First-principles data

- Ca3Te2Se [Immm]: HSE (remark: without LO-TO splitting) highest Γ-point phonon frequency 194 cm-1
- GeSi6C [P3m1], +1.5% biaxial strain in the (0001) plane: DFT-LDA minimum optical phonon frequency ω<sub>min</sub> at the Γ point (imaginary modes negative) 67.63 cm-1
- MgZn<sub>5</sub>Te<sub>6</sub> [Pmm2]: GGA-PBEsol CBM effective mass 0.10 m₀
- Y<sub>3</sub>AsTe<sub>2</sub> [P-3m1]: HISS+SOC (remark: without LO-TO splitting) highest Γ-point phonon frequency 215 cm-1
- Zr<sub>2</sub>Ag<sub>2</sub>GaAl [P-6m2]: r²SCAN bulk resistivity × MFP, c direction 5.396 10⁻¹⁶ Ω m²
- RuCo<sub>2</sub>Ag [P3m1], at 9 GPa: r²SCAN magnetic moment 0.84 μB/atom
- Sn<sub>2</sub>OFBr [Cmme], +3.6% shear strain between [010] and [001]: DSH calculated band-gap energy 2.95 eV
- VRh [Cmmm], +3% biaxial strain in the (100) plane: HSE atomic volume 13.8 Å3/atom [experiment: unstrained VRh (P4/mmm): volume 13.58 Å³/atom (diffraction)]